First-principles data

Compound, Space group, System, lab value, Theory, Average volume per atom [Å3/atom]
ramsdellite TiO₂, Pnma, -, volume = 11.43 Å³/atom (diffraction), GFN1-xTB (tight binding), 9.8
Cu2Sn3GeTe6, C2/m, -, -, r2SCAN, 26.6
NiGaF₅ (nickel gallium fluoride), Immm, -, -, MACE-MPA-0 (machine-learned potential), 12.7
ordered Ba₀.₅Sr₀.₅ZrO₃, P4/mmm, -, -, r²SCAN+rVV10, 14.5
intermetallic Nb₄VRh₅, P4/mmm, -1.5% biaxial strain parallel to (001), -, PET-OMat-S (machine-learned potential), 15.3
ordered Sn₀.₁Ge₀.₁Si₀.₈, Imm2, -, -, PBEsol, 21.5
Ca2SnO4, Pbam, +1.5% biaxial strain in the (010) plane, unstrained Ca2SnO4 (Pbam): volume = 13.02 Å³/atom (diffraction), MS-B86bl, 13.8
ZrPtSi (zirconium platinum silicide), Pnma, -, "volume = 16.17 Å³/atom (295 K, diffraction)", r²SCAN+SOC, 16.3
CS₁₄, R-3m, pressurized to 1 GPa, CS14 (R-3m) at ambient pressure: volume = 25.30 Å³/atom (diffraction), PBEsol+D3, 22.1
ordered In₀.₅Al₀.₅S, R-3m, -, -, optB88-vdW, 21.3
SiSe, F-43m, -, -, r²SCAN+rVV10, 28.0
MgCdS2, P3m1, -, -, PBEsol, 23.6